Compound & Symmetry & Case & Functional & Remark & Maximum zone-center phonon frequency (no LO-TO splitting) [cm⁻¹] & measured \\
\hline
Cd6S7Zn & #160 & - & r2SCAN & without LO-TO splitting & 325 & - \\
CsKSe & #166 & - & PBEsol & without LO-TO splitting & 128 & - \\
N3Y2Zr & #164 & external pressure of 4 GPa & PET-OMAD-S (machine-learned potential) & without LO-TO splitting & 523 & - \\
AcInSe2 & #11 & - & r2SCAN & without LO-TO splitting & 187 & - \\
CoNiZn2 & #123 & - & r2SCAN & without LO-TO splitting & 291 & - \\
monoclinic silver carbonate & - & - & r2SCAN & without LO-TO splitting & 1516 & - \\
Be4OS3 & #215 & - & LDA & without LO-TO splitting & 712 & - \\
TiSnSe4 & P2221 & - & PET-MAD-S 1.6 (machine-learned potential) & without LO-TO splitting & 348 & - \\
IrTi4Zn3 & #123 & - & PET-OMat-S (machine-learned potential) & without LO-TO splitting & 298 & - \\
Ir3Mg & #44 & - & PBEsol & without LO-TO splitting & 346 & - \\
KZrF5 & Immm & -1.5% biaxial strain in the (001) plane, other dimensions held & r2SCAN & without LO-TO splitting & 601 & - \\
ILaNa2O6 & #148 & biaxially strained by -1% in the (11-20) plane & PBEsol & without LO-TO splitting & 737 & - \\
OSiTi2 & #160 & - & r2SCAN & without LO-TO splitting & 504 & - \\
cadmium diarsenide (CdAs2) & #98 & +0.8% [001] uniaxial strain & HSE06 & without LO-TO splitting & 264 & - \\
As4CdIn4Se & #160 & - & PBEsol & without LO-TO splitting & 219 & - \\
ordered Sr0.5Ca0.5Sb2 & #2 & biaxially strained by -1% in the (001) plane & r2SCAN & without LO-TO splitting & 176 & - \\
Ag3SeF & R3 & - & r2SCAN & without LO-TO splitting & 282 & - \\
TaTi5 & #189 & - & PET-OMat-S (machine-learned potential) & without LO-TO splitting & 262 & - \\
Cu2HgPbS4 & I-42m & +2% biaxial strain in the (001) plane & HSE06 & without LO-TO splitting & 311 & - \\
Cl4CsH2Rb & #97 & - & vdW-DF3-opt2 & without LO-TO splitting & 887 & - \\
SrCu & R-3m & -1% uniaxial strain along [0001] & r2SCAN & without LO-TO splitting & 173 & - \\
CrB-type zirconium monosilicide & - & +3% biaxial (010) strain at constant perpendicular cell length & HSE06 & without LO-TO splitting & 348 & - \\
alpha-tin monosulfide & #62 & external pressure of 4.5 GPa & r2SCAN & without LO-TO splitting & 299 & - \\
CoNiPtSi3 & #160 & - & PBEsol & without LO-TO splitting & 382 & - \\
C2Nb4SSeTe2 & #8 & biaxially strained by +1.5% in the (100) plane & r2SCAN+D3(BJ) & without LO-TO splitting & 570 & - \\
chalcopyrite copper indium sulfide & #122 & biaxially strained by -3% in the (100) plane & AM05 & without LO-TO splitting & 328 & unstrained CuInS2 (I-42d): highest zone-centre phonon = 328 cm⁻¹ (infrared spectroscopy) \\
SrHg2Al2 & I4/mmm & - & r2SCAN & without LO-TO splitting & 227 & - \\
monoclinic indium germanate & - & +2.4% [100]/[010] shear strain & MACE-MPA-0 (machine-learned potential) & without LO-TO splitting & 914 & - \\
NiSi2 & Fm-3m & +2.4% biaxial strain in the (111) plane & LDA & without LO-TO splitting & 337 & - \\
LiSe2Zr & #164 & +0.75% [0001] uniaxial strain & r2SCAN & without LO-TO splitting & 314 & - \\
AuCu4Lu & #216 & - & r2SCAN & without LO-TO splitting & 299 & - \\
Zr2NiSi2 & P4/mbm & - & PBEsol & without LO-TO splitting & 435 & - \\